Computed values

PBEsol predicts that ordered Mo0.5W0.5Ni3Ga2 (I4/mmm, No. 139) has a calculated band gap of 0.00 eV.

r2SCAN predicts that a neutral Co vacancy defect (VCo) (site 1 of 2) in RuCo2CuAl4 (P4/mmm, No. 123) (calculated in a cell of 32 atoms) has a mean outward shift of the defect site's first shell of neighbours of 0.000 Å and a largest shift of a host atom of 0.061 Å.

r2SCAN predicts that an isolated sheet of ZrPtSSe3 has a lattice constant a of 3.707 Å, a lattice constant b of 6.156 Å and a height between the outermost atoms of 3.244 Å.

r2SCAN+D3(BJ) gives a sheet of GeSeTe (P3m1) (2 layers) a cleavage energy of 0.36 J/m².

r2SCAN predicts that a (100)-oriented surface of MoAlSb (I4mm, No. 107) (8.6 Å thick film) has a work function of 4.41 eV.

r2SCAN predicts that a (10-11)-oriented surface of TaNiSi (R-3m, No. 166) (13.2 Å thick film) has a work function of 4.76 eV.

LDA gives Fe-site Au (AuFe) (next to 8 Fe) in D03 Fe3Si (1 out of 24) a density of states within about 0.4 eV of the Fermi level of 1.005 states/eV per atom, a spin polarisation near the Fermi level of 9.27 %, a net spin moment of the cell of 36.15 μB and a largest spin moment on one atom of 2.525 μB.

HSE12s gives a neutral Ag vacancy in Ba4PtAg2 (P-1) (35-atom cell) a density of states within about 0.4 eV of the Fermi level of 0.565 states/eV per atom.

r2SCAN predicts that a neutral La vacancy defect (VLa) in LaCuO3 (P2_1/c, No. 14) (calculated in a cell of 40 atoms) has a mean outward shift of the defect site's first shell of neighbours of 0.165 Å and a largest shift of a host atom of 0.716 Å.

r2SCAN+rVV10 gives Ti3Cu4Si2 (P-62m, No. 189) a density of states within about 0.4 eV of the Fermi level of 0.475 states/eV per atom.

HISS predicts that Ti-site Mn (MnTi) in ilmenite NiTiO3 (R-3, No. 148) (25% Mn substitution) (remark: not the ground state) has a calculated widest gap near the Fermi level of 4.125 eV, a calculated gap between filled and empty levels of 4.125 eV, a net spin moment of the cell of 11 μB and a largest spin moment on one atom of 2.839 μB.

HISS gives a (110)-oriented surface of Ni3CuAl2 (P4/mmm, No. 123) (8.2 Å thick film) (remark: doubtful: it includes the strain energy of another functional's geometry) a surface energy of 1.78 J/m².

PBEsol+SOC gives Ga-site Ni (NiGa) in Ga2Al5P7 (Imm2, No. 44) (1 out of 4) (remark: doubtful: the moment doesn't fit the electron count, so bands are partly filled on this k-mesh) a net spin moment of the cell of 1.125 μB, a largest spin moment on one atom of 0.480 μB and a largest orbital moment on one atom, in size of 0.031 μB.

rMS-RPBEl gives a (11-20)-oriented surface of BaIrNiCu (R3m, No. 160) (6.3 Å thick film) a calculated band gap of 0.00 eV.

PET-MAD-S 1.6 (machine-learned potential) predicts that Ir (P63/mmc) has a volume of 14.3 Å³ per atom. When Ir (Fm-3m) is measured, the volume is 14.15 Å³/atom (diffraction).

optPBE-vdW gives a (110)-oriented surface of TiMnCoGe (F-43m, No. 216) (4.1 Å thick film) (remark: doubtful) a work function of 4.38 eV.